Simulation summary

[PET-OMat-S (machine-learned potential)] MgVRh2 [Fm-3m]: shear modulus (Hill average) = 49.44 GPa, Young's modulus (Hill average) = 135.5 GPa, elastic constant C11 = 210.4 GPa, elastic constant C12 = 156.8 GPa, elastic constant C44 = 74.47 GPa, Poisson's ratio (Hill average) = 0.371
[DFT-HSE06] Y3Cu2Au [P4/mmm]: calculated band gap = 0.00 eV
[DFT-PBEsol] Hf4BN3 [Pm-3m]: Poisson's ratio (Hill average) = 0.219, longitudinal speed of sound in a polycrystal = 6.098 km/s, transverse speed of sound in a polycrystal = 3.659 km/s, elastic Debye temperature = 528.9 K
[MGGAC] NiRu3Co2 [Amm2]: density of states within about 0.2 eV of the Fermi level = 1.068 states/eV per atom, spin polarisation near the Fermi level = -2.66 %, largest spin moment on one atom = 1.908 μB
[DFT-HSE06] La2YCu3O6 [C2/m]: calculated band gap = 3.98 eV
[DFT-r2SCAN] Ta7Ni [Pm-3]: volume = 17.4 Å³/atom
[DFT (LDA)] Ti2Sn [P63/mmc], -2.4% biaxial strain parallel to (10-10): volume = 16.7 Å³/atom [measured: unstrained Ti2Sn (P63/mmc): volume = 17.81 Å³/atom (diffraction)]
[SevenNet-l3i5 (machine-learned potential)] Cu2CdGeSe4 [Fmm2]: volume = 23.9 Å³/atom